Calculated properties

PBEsol run on Ce₂HfO₆ [Immm], uniaxial [100] strain of +1% finished: hole effective mass mh* harmonically averaged over directions = 1.542 m₀, E_strain = 0.694 meV/atom, σ_uniaxial (tensile > 0) = 2.009 GPa
PBEsol run on WMoO₆ [P4/mmm], P = 5 GPa finished: volume = 13 Å³/atom
EAM (force field) run on CoNi [Pm-3m] finished: volume = 11 Å³/atom
SevenNet-0 (machine-learned potential) run on Na₂CuSbO₄ [P-6m2] (remark: without LO-TO splitting) finished: top zone-centre optical mode = 751 1/cm
PBEsol run on YRh₃C [Pm-3m], uniaxial [111] strain of +1.5% finished: unit cell dimension a = 4.129 Å, density = 9.662 g/cm³, average distance from each atom to its closest neighbor = 2.232 Å, shortest Rh nearest-neighbour distance = 2.065 Å, d_max from Rh to its first coordination shell = 2.065 Å, strain averaged over the two transverse directions = -0.471 % [measured: unstrained YRh3C (Pm-3m): a = 4.126 Å (powder)]
rev-vdW-DF2 run on Ga₄Se₃S [P3m1], (0001)-plane biaxial strain: -3% finished: hole effective mass mh* harmonically averaged over directions = 0.325 m₀, E_strain = 17.11 meV/atom, half-trace of the in-plane stress tensor (compression negative) = -3.869 GPa
PBE+D3(BJ) run on HgZnS₂ [P3m1], (10-10)-plane biaxial strain: -1% (remark: without LO-TO splitting) finished: top zone-centre optical mode = 336 1/cm
PBEsol run on Pb₂SnZrO₆ [P4/mmm], constrained to the Pb₂SnTiO₆ lattice finished: theoretical lowest direct bandgap = 2.441 eV